Simulation summary

[hybrid DFT (HSE06)] MgGeAs2 [I-42d], at 1.5 GPa: V/N = 24.1 Å³ per atom
[PET-OMat-S (machine-learned potential)] BeZn4Se3Te2 [Imm2]: V/N = 24.6 Å³ per atom
[DFT (PBEsol)] RhIr2Fe [I-4m2], at 4 GPa: V/N = 13.1 Å³ per atom
[DFT (LDA)] Sn3Ge8Si [P3m1]: V/N = 25.1 Å³ per atom
[DFT (r2SCAN)] SnIrNb [F-43m], +0.8% biaxial strain in the (001) plane: V/N = 20.1 Å³ per atom
[r²SCAN+D3(BJ)] RhO2F6 [P-1], at 4 GPa: V/N = 11.6 Å³ per atom [experiment: RhO2F6 (P-1) at ambient pressure: volume = 12.90 Å³/atom (diffraction)]
[DFT (r2SCAN)] InAl4P4Sb [R3m], +1.5% uniaxial strain along [11-20]: V/N = 23.3 Å³ per atom
[r²SCAN50] Sn2SrSb2 [C2/m]: V/N = 32.1 Å³ per atom
[PET-MAD-S 1.6 (machine-learned potential)] Ag3CuMg4Ba4 [I4mm]: V/N = 30.8 Å³ per atom
[rSCAN] CaSr3SO3 [Pm-3m]: V/N = 19.6 Å³ per atom
[hybrid DFT (HSE06)] BiRb2IO6 [Fm-3m]: V/N = 15.1 Å³ per atom
[SevenNet-l3i5 (machine-learned potential)] ZnSc2Mg [Fm-3m]: V/N = 20.9 Å³ per atom